Simulation summary

| crystal | symmetry | system | method | computed VBM–CBM gap [eV] | experiment |
|---|---|---|---|---|---|
| TaGeSi | P4/nmm | - | WC | 0.0 | TaGeSi (phase not stated): band gap 0 eV (metallic, no gap) |
| Cu | Fm-3m | at 6 GPa | PBEsol | 0.0 | Cu (Fm-3m) at ambient pressure: band gap 0 eV (a metal, no gap) |
| CaCd3O4 | Pm-3m | - | PBEsol | 0.0 | - |
| TaTi2C3 | P-3m1 | - | WC | 0.0 | - |
| Ti2NbCN2 | I4mm | on the lattice of Ti2VCN2 | PBEsol | 0.0 | - |
| Hf2Ni | I4/mcm | - | PBEsol | 0.0 | band gap 0 eV (C16, a metal, no gap) |
| zinc-blende ZnSe | F-43m | at 1.5 GPa | HSE06@PBE | 2.5 | ZnSe (cubic, F-43m) at ambient pressure: band gap 2.8 eV |
| ordered Rb0.75Li0.25I | Pm-3m | - | HSE06@PBE | 4.1 | - |
| AlBNP | P3m1 | -1% uniaxial strain along [1-100] | PBEsol | 1.0 | - |
| Pt2Si3 | P-3m1 | - | PBEsol | 0.0 | - |
| rocksalt calcium oxide | Fm-3m | at 20 GPa | GW (G₀W₀@PBE) | 5.8 | CaO (Fm-3m) at ambient pressure: band gap 7.0 eV |
| body-centered cubic tantalum | - | - | r2SCAN | 0.0 | band gap 0 eV (a metal, no gap) |
| calcium nitride chloride | R-3m | on the lattice of Sr2NCl | LAK | 2.4 | - |
| B3 beryllium sulfide | - | +1% uniaxial strain along [110], other dimensions held | rSCAN | 3.5 | unstrained BeS (F-43m): band gap 5.5 eV |
| CaAuSb | F-43m | on the lattice of CaAuBi | HSE06 | 0.0 | - |
| B3N2As | I-4m2 | - | r2SCAN | 1.2 | - |
| AlB2N3 | I-4m2 | -0.5% biaxial strain in the (100) plane | PBEsol+D3(BJ) | 3.0 | - |
| alpha-calcium fluoride | - | at 8 GPa | GW (G₀W₀@PBE) | 11.2 | CaF2 (Fm-3m) at ambient pressure: band gap 12.0 eV (approximate value) |
| LiPtGa2 | Fm-3m | - | PBEsol | 0.0 | - |
| zincblende zinc sulfide | F-43m | +2% biaxial strain in the (001) plane | AM05 | 2.0 | unstrained ZnS (cubic, F-43m): band gap 3.8 eV (single crystal) |
| TaIrCu2 | P4/mmm | - | PBEsol | 0.0 | - |
| In2AlP3 | P-3m1 | - | LDA | 0.0 | - |
| B2 LuAu | Pm-3m | +1.5% biaxial strain in the (001) plane | r2SCAN | 0.0 | unstrained LuAu (CsCl type, Pm-3m): band gap 0 eV (a metal, no gap) |
| delta-AuSn | - | - | r2SCAN | 0.0 | band gap 0 eV (B8_1, a metal, no gap) |